Task: estimate the DFT (PBEsol) result for In7Sn2 (space group P-31m) (-0.8% biaxial strain in the (11-20) plane) (remark: doubtful).
Answer: density of states within about 0.2 eV of the Fermi level 0.450 states/eV per atom

Q: What does TM give for La4PAsSb2 (space group P2/m, #10) (-1% uniaxial strain parallel to [001])?
A: The density of states within about 0.2 eV of the Fermi level is 0.122 states/eV per atom.

Q: What does DFT (PBEsol) give for HfGeS (space group P4/nmm, #129)?
A: The density of states within about 0.2 eV of the Fermi level is 0.150 states/eV per atom, the shear modulus (Hill average) is 90.02 GPa, the Young's modulus (Hill average) is 222.2 GPa, the elastic constant C11 is 244.4 GPa, the elastic constant C12 is 90.63 GPa and the elastic constant C13 is 77.17 GPa.

Q: What does LAK give for MgRh3B (space group P63/mmc)?
A: The density of states within about 0.2 eV of the Fermi level is 0.751 states/eV per atom.

Q: What does optB88-vdW give for WReS3Te (space group P3m1, #156) (under +1.12% shear between [0001] and [1-100])?
A: The density of states within about 0.2 eV of the Fermi level is 0.403 states/eV per atom, the energy relative to the unstrained cell is 0.084 meV/atom and the shear stress is 0.125 GPa.

Q: What does DFT-LDA give for AlW2Mo5 (space group I4/mmm, #139)?
A: The density of states within about 0.2 eV of the Fermi level is 0.689 states/eV per atom.

Task: estimate the r2SCAN+SOC result for RhB (space group P63/mmc).
Answer: density of states within about 0.2 eV of the Fermi level 0.122 states/eV per atom

Q: What does DFT-LDA give for Fe2CrCSn (space group P4/mmm, #123) (+1.5% uniaxial strain parallel to [001])?
A: The density of states within about 0.2 eV of the Fermi level is 0.809 states/eV per atom, the spin polarisation near the Fermi level is -45.85 % and the largest spin moment on one atom is 1.934 μB.

Task: estimate the AM05 result for Ta4Zr2C3 (space group P31m, #157).
Answer: density of states within about 0.2 eV of the Fermi level 0.762 states/eV per atom

Q: What does DFT (PBEsol) give for YPtSn (space group P6_3mc, #186)?
A: The density of states within about 0.2 eV of the Fermi level is 0.600 states/eV per atom.

Task: estimate the optB88-vdW result for ScNi5Al4 (space group P4/mmm, #123).
Answer: density of states within about 0.2 eV of the Fermi level 0.509 states/eV per atom

Task: estimate the SCAN+rVV10 result for LaY2HfO (space group P4/mmm, #123).
Answer: density of states within about 0.2 eV of the Fermi level 0.985 states/eV per atom

Q: What does r2SCAN meta-GGA give for Mg3Au2Cu (space group Cmmm, #65)?
A: The density of states within about 0.2 eV of the Fermi level is 0.262 states/eV per atom.

Task: estimate the rVV10 result for HfTiSe2Te2 (space group P-3m1, #164) (+1.5% uniaxial strain parallel to [11-20]).
Answer: density of states within about 0.2 eV of the Fermi level 0.522 states/eV per atom, energy relative to the unstrained cell 1.427 meV/atom and uniaxial stress, positive in tension 1.169 GPa

Q: What does optB88-vdW give for SrCaMn4Ge4 (space group Cmmm, #65)?
A: The density of states within about 0.2 eV of the Fermi level is 0.871 states/eV per atom, the spin polarisation near the Fermi level is -6.89 % and the largest spin moment on one atom is 3.051 μB.

Task: estimate the LDA+SOC result for CuPd5As (space group P4/mmm).
Answer: density of states within about 0.2 eV of the Fermi level 0.583 states/eV per atom

Task: estimate the r2SCAN meta-GGA result for YTiRuAg (space group P4mm).
Answer: density of states within about 0.2 eV of the Fermi level 0.853 states/eV per atom, mean Fermi velocity 3.041 10⁵ m/s, Drude plasma energy (mean over directions) 3.850 eV, Drude plasma energy (in the basal plane) 3.959 eV, resistivity times mean free path, ρλ (mean over directions) 12.06 10⁻¹⁶ Ω m² and resistivity times mean free path, ρλ (in the basal plane) 11.47 10⁻¹⁶ Ω m²

Task: estimate the LDA (VWN) result for TaNbCo3Cu (space group R3m, #160) (-1.5% isotropic strain within the (0001) plane).
Answer: density of states within about 0.2 eV of the Fermi level 1.262 states/eV per atom

Task: estimate the DFT (PBEsol) result for Li5Cd4 (space group P-3m1, #164) (lattice parameters set to Li5In4 values).
Answer: density of states within about 0.2 eV of the Fermi level 0.377 states/eV per atom

Q: What does OFR2 give for SrAgO2 (space group P4/mmm, #123)?
A: The density of states within about 0.2 eV of the Fermi level is 0.152 states/eV per atom and the mean Fermi velocity is 8.440 10⁵ m/s.

Q: What does SCAN give for MgYPt2 (space group Fm-3m, #225)?
A: The density of states within about 0.2 eV of the Fermi level is 0.463 states/eV per atom and the mean Fermi velocity is 8.310 10⁵ m/s.

Task: estimate the DFT (PBEsol) result for hexagonal FeGe (space group P6/mmm, #191) (ε = -3.6% along [1-100], all other strain components zero).
Answer: density of states within about 0.2 eV of the Fermi level 0.738 states/eV per atom, spin polarisation near the Fermi level -59.43 %, largest spin moment on one atom 1.485 μB, energy relative to the unstrained cell 18.58 meV/atom and uniaxial stress, positive in tension -12.58 GPa
When unstrained FeGe (hexagonal, P6/mmm) is measured, the ordered moment is 1.67 μB (for Fe, 4.2 K).

Task: estimate the HSE06+D3(BJ) result for TiPtS2Se2 (space group P-3m1) (at 4.5 GPa).
Answer: density of states within about 0.2 eV of the Fermi level 0.122 states/eV per atom

Task: estimate the MS0 result for Au2Mg3 (space group R-3m, #166) (lattice parameters set to Au2Ag3 values).
Answer: density of states within about 0.2 eV of the Fermi level 0.315 states/eV per atom

Task: estimate the DFT (PBEsol) result for In2B3As3Sb2 (space group Imm2, #44) (at 16 GPa).
Answer: density of states within about 0.2 eV of the Fermi level 0.351 states/eV per atom

Task: estimate the HSE06+D3(BJ) result for hexagonal Sb2Te (space group P-3m1) (+1.6% uniaxial strain along [1-100]).
Answer: density of states within about 0.2 eV of the Fermi level 0.071 states/eV per atom, energy relative to the unstrained cell 1.353 meV/atom and uniaxial stress, positive in tension 0.957 GPa

Task: estimate the optPBE-vdW result for SrPt2 (space group Fd-3m, #227).
Answer: density of states within about 0.2 eV of the Fermi level 0.682 states/eV per atom

Task: estimate the r2SCAN meta-GGA result for NiAgSn8 (space group C222, #21).
Answer: density of states within about 0.2 eV of the Fermi level 0.396 states/eV per atom, shear modulus (Hill average) 23.65 GPa, Young's modulus (Hill average) 62.36 GPa, Poisson's ratio (Hill average) 0.319, longitudinal speed of sound in a polycrystal 3.410 km/s and transverse speed of sound in a polycrystal 1.759 km/s

Task: estimate the r2SCAN+rVV10 result for NbW2Si6 (space group C222, #21).
Answer: density of states within about 0.2 eV of the Fermi level 0.228 states/eV per atom

Q: What does MVS give for Co2FeAl (space group Fm-3m, #225)?
A: The density of states within about 0.2 eV of the Fermi level is 0.519 states/eV per atom, the mean Fermi velocity is 4.297 10⁵ m/s, the spin polarisation near the Fermi level is -35.65 % and the largest spin moment on one atom is 2.988 μB.
In experiments on CoFe0.5Al0.5 (Pm-3m), the ordered moment is 2.68 μB (film, 10 nm, for Fe, 300 K, XMCD sum rules).

Q: What does AM05 give for SrNi2B2N (space group I4/mmm, #139) (lattice parameters set to SrRh2B2N values)?
A: The density of states within about 0.2 eV of the Fermi level is 0.536 states/eV per atom.

Q: What does r2SCAN meta-GGA give for LaNi3Zn2 (space group P6/mmm)?
A: The density of states within about 0.2 eV of the Fermi level is 0.477 states/eV per atom, the Drude plasma energy (mean over directions) is 4.458 eV, the Drude plasma energy (in the basal plane) is 3.433 eV, the Drude plasma energy (along c) is 6.005 eV, the resistivity times mean free path, ρλ (mean over directions) is 13.24 10⁻¹⁶ Ω m² and the resistivity times mean free path, ρλ (in the basal plane) is 18.61 10⁻¹⁶ Ω m².